{"formula": "SrAs2O6", "sg": "P-31m", "case": "at 2 GPa", "lab value": "SrAs2O6 (PbSb2O6 type, P-31m) at ambient pressure: a = 4.85, c = 5.41 Å", "xc": "LDA", "lattice parameter along the a axis [Å]": 4.852, "lattice parameter c [Å]": 5.310, "D_calc [g/cm^3]": 5.114, "mean nearest-neighbour distance [Å]": 1.906, "minimum first-shell distance around Sr [Å]": 2.458, "largest Sr–ligand distance in the first coordination shell [Å]": 2.458}
{"formula": "ScAg2In", "sg": "Fm-3m", "xc": "SCAN", "N(E) within ~0.2 eV of EF [states/eV per atom]": 0.351, "avg. Fermi velocity vF [10⁵ m/s]": 6.682}
{"formula": "wurtzite GaN", "case": "on the lattice of AlN", "lab value": "unstrained GaN (wurtzite, P63mc): band gap 3.3 eV", "xc": "HSE06", "computed minimum vertical band gap [eV]": 4.022}
{"formula": "L12 HfIr3", "lab value": "bulk modulus 279 GPa (powder, high-pressure X-ray diffraction)", "xc": "PBE", "bulk modulus B [GPa]": 278}